{"formula": "TaAlCa2O6", "sg": "R-3, #148", "xc": "DFT-PBEsol", "lattice parameter a [Å]": 5.399, "cell length c [Å]": 13.13, "ρ_calc [g cm⁻³]": 5.771, "mean nearest-neighbour (NN) spacing [Å]": 1.997}
{"formula": "AlKRbF5", "sg": "Pmmm, #47", "xc": "DFT-r2SCAN", "lattice parameter a [Å]": 3.719, "lattice parameter b [Å]": 5.878, "cell length c [Å]": 6.225, "ρ_calc [g cm⁻³]": 3.008, "mean nearest-neighbour (NN) spacing [Å]": 2.065, "minimum distance from Al to its nearest neighbors [Å]": 1.788}
{"formula": "ordered Cs0.25Rb0.25K0.5I", "sg": "P2/m, #10", "case": "at 2 GPa", "xc": "DFT-r2SCAN", "lattice parameter a [Å]": 8.579, "lattice parameter b [Å]": 4.931, "cell length c [Å]": 8.713, "ρ_calc [g cm⁻³]": 3.832, "mean nearest-neighbour (NN) spacing [Å]": 3.453, "minimum distance from Cs to its nearest neighbors [Å]": 3.653}
{"formula": "β-Ga2O3", "case": "under biaxial strain of -2% in the (001) plane", "xc": "DFT-r2SCAN", "lattice parameter a [Å]": 12.01, "lattice parameter b [Å]": 2.978, "cell length c [Å]": 5.883, "ρ_calc [g cm⁻³]": 6.087, "mean nearest-neighbour (NN) spacing [Å]": 1.851, "minimum distance from O to its nearest neighbors [Å]": 1.824, "expt.": "Ga2O3 (C2/m): a = 4.982, c = 13.433 Å (298 K, on the paper's own axes); unstrained Ga2O3 (β, C2/m): density 5.88 g/cm³ (X-ray density)"}
{"formula": "Pd3S2", "sg": "R32", "xc": "DFT-r2SCAN", "lattice parameter a [Å]": 6.173, "cell length c [Å]": 7.808, "ρ_calc [g cm⁻³]": 7.413, "mean nearest-neighbour (NN) spacing [Å]": 2.435}
{"formula": "ordered Mg0.2Zn0.8Se0.4Te0.6", "sg": "R3m, #160", "case": "uniaxial strain ε = +2% along [1-100]", "xc": "DFT-HSE06", "lattice parameter a [Å]": 4.312, "cell length c [Å]": 52.32, "ρ_calc [g cm⁻³]": 4.955, "mean nearest-neighbour (NN) spacing [Å]": 2.573, "minimum distance from Mg to its nearest neighbors [Å]": 2.716, "longest Mg–neighbour distance in the first coordination sphere [Å]": 2.794}
{"formula": "Zn3Zr", "sg": "P63/mmc, #194", "xc": "DFT-r2SCAN", "lattice parameter a [Å]": 5.853, "cell length c [Å]": 4.317, "ρ_calc [g cm⁻³]": 7.451, "mean nearest-neighbour (NN) spacing [Å]": 2.710}
{"formula": "ordered Sn0.4Ge0.6S0.2Se0.8", "sg": "R3m, #160", "xc": "DFT-PBEsol", "lattice parameter a [Å]": 3.997, "cell length c [Å]": 50.02, "ρ_calc [g cm⁻³]": 5.782, "mean nearest-neighbour (NN) spacing [Å]": 2.745}
{"formula": "TaBa2O4", "sg": "I4/mmm, #139", "case": "at 2 GPa", "xc": "DFT-r2SCAN", "lattice parameter a [Å]": 4.067, "cell length c [Å]": 13.34, "ρ_calc [g cm⁻³]": 7.819, "mean nearest-neighbour (NN) spacing [Å]": 2.206}
{"formula": "CsRbCaCl4", "sg": "I4mm", "case": "+2.4% biaxial strain in the (001) plane", "xc": "DFT-r2SCAN", "lattice parameter a [Å]": 5.481, "cell length c [Å]": 16.75, "ρ_calc [g cm⁻³]": 2.642, "mean nearest-neighbour (NN) spacing [Å]": 2.886, "minimum distance from Rb to its nearest neighbors [Å]": 3.313, "longest Rb–neighbour distance in the first coordination sphere [Å]": 3.890}
{"formula": "InSc2N3", "sg": "Immm, #71", "case": "at 15 GPa", "xc": "DFT-r2SCAN", "lattice parameter a [Å]": 3.171, "lattice parameter b [Å]": 4.469, "cell length c [Å]": 9.434, "ρ_calc [g cm⁻³]": 6.130, "mean nearest-neighbour (NN) spacing [Å]": 2.198, "minimum distance from Sc to its nearest neighbors [Å]": 2.179}
{"formula": "ordered Sc0.5Al0.5N", "sg": "P4/mmm, #123", "xc": "DFT-r2SCAN", "lattice parameter a [Å]": 3.049, "cell length c [Å]": 4.324, "ρ_calc [g cm⁻³]": 4.128, "mean nearest-neighbour (NN) spacing [Å]": 2.156, "minimum distance from N to its nearest neighbors [Å]": 2.156, "longest N–neighbour distance in the first coordination sphere [Å]": 2.162}
{"formula": "ordered In0.6Ga0.4P0.4Sb0.6", "sg": "R3m, #160", "case": "uniaxial strain ε = +1% along [0001]", "xc": "DFT-r2SCAN", "lattice parameter a [Å]": 4.322, "cell length c [Å]": 53.94, "ρ_calc [g cm⁻³]": 5.203, "mean nearest-neighbour (NN) spacing [Å]": 2.622, "minimum distance from Sb to its nearest neighbors [Å]": 2.653, "longest Sb–neighbour distance in the first coordination sphere [Å]": 2.837}
{"formula": "In3GaP3As", "sg": "Pm", "case": "at 6 GPa", "xc": "DFT-HSE06", "lattice parameter a [Å]": 5.713, "lattice parameter b [Å]": 4.017, "cell length c [Å]": 8.077, "ρ_calc [g cm⁻³]": 5.213, "mean nearest-neighbour (NN) spacing [Å]": 2.419, "minimum distance from As to its nearest neighbors [Å]": 2.403}
{"formula": "CaO2", "sg": "Immm, #71", "xc": "DFT-r2SCAN", "lattice parameter a [Å]": 3.996, "lattice parameter b [Å]": 4.177, "cell length c [Å]": 4.564, "ρ_calc [g cm⁻³]": 3.142, "mean nearest-neighbour (NN) spacing [Å]": 1.794, "expt.": "CaO2 (I4/mmm): density 3.23 g/cm³"}
{"formula": "ordered Sr0.5Ca0.5GeSe2", "sg": "P2/m, #10", "case": "under biaxial strain of +2.4% in the (001) plane", "xc": "DFT-r2SCAN", "lattice parameter a [Å]": 7.396, "lattice parameter b [Å]": 4.268, "cell length c [Å]": 7.127, "ρ_calc [g cm⁻³]": 4.630, "mean nearest-neighbour (NN) spacing [Å]": 2.930, "minimum distance from Ca to its nearest neighbors [Å]": 3.000}
{"formula": "Sc4As3S", "sg": "Cmmm, #65", "xc": "DFT-r2SCAN", "lattice parameter a [Å]": 7.659, "lattice parameter b [Å]": 10.82, "cell length c [Å]": 3.828, "ρ_calc [g cm⁻³]": 4.571, "mean nearest-neighbour (NN) spacing [Å]": 2.704}
{"formula": "LaAsO4", "sg": "I41/a", "xc": "DFT-HSE06", "lattice parameter a [Å]": 5.182, "cell length c [Å]": 11.87, "ρ_calc [g cm⁻³]": 5.791, "mean nearest-neighbour (NN) spacing [Å]": 1.826, "mean interatomic distance between lanthanum and its 8 nearest neighbouring atoms [Å]": 2.524, "expt.": "a = 5.169 Å (X-ray diffraction)"}
{"formula": "YGe2TaO8", "sg": "I-4m2, #119", "xc": "DFT-r2SCAN", "lattice parameter a [Å]": 6.770, "cell length c [Å]": 6.211, "ρ_calc [g cm⁻³]": 6.336, "mean nearest-neighbour (NN) spacing [Å]": 1.815}
{"formula": "GaIn2N2As", "sg": "P3m1, #156", "xc": "DFT-r2SCAN", "lattice parameter a [Å]": 3.681, "cell length c [Å]": 9.080, "ρ_calc [g cm⁻³]": 6.271, "mean nearest-neighbour (NN) spacing [Å]": 2.133, "minimum distance from In to its nearest neighbors [Å]": 2.168, "longest In–neighbour distance in the first coordination sphere [Å]": 2.224}
{"formula": "RhTiAs", "sg": "F-43m, #216", "xc": "DFT-HSE06", "lattice parameter a [Å]": 5.829, "ρ_calc [g cm⁻³]": 7.571, "mean nearest-neighbour (NN) spacing [Å]": 2.524, "mean interatomic distance between titanium and its 4 nearest neighbouring atoms [Å]": 2.524}
{"formula": "BiPtTe", "sg": "Pmn21, #31", "case": "uniaxial strain ε = +1.6% along [001]", "xc": "DFT-r2SCAN", "lattice parameter a [Å]": 4.240, "lattice parameter b [Å]": 5.518, "cell length c [Å]": 6.812, "ρ_calc [g cm⁻³]": 11.08, "mean nearest-neighbour (NN) spacing [Å]": 2.760, "minimum distance from Pt to its nearest neighbors [Å]": 2.745, "expt.": "unstrained BiPtTe (maslovite, Pa-3): density 11.81 g/cm³"}
{"formula": "Al3B2As5", "sg": "Imm2, #44", "case": "under biaxial strain of +1.5% in the (100) plane", "xc": "DFT-HSE06", "lattice parameter a [Å]": 3.690, "lattice parameter b [Å]": 18.97, "cell length c [Å]": 5.518, "ρ_calc [g cm⁻³]": 4.103, "mean nearest-neighbour (NN) spacing [Å]": 2.225, "minimum distance from As to its nearest neighbors [Å]": 2.115}
{"formula": "InGaPAs", "sg": "P3m1", "xc": "DFT-r2SCAN", "lattice parameter a [Å]": 4.077, "cell length c [Å]": 20.23, "ρ_calc [g cm⁻³]": 4.969, "mean nearest-neighbour (NN) spacing [Å]": 2.470}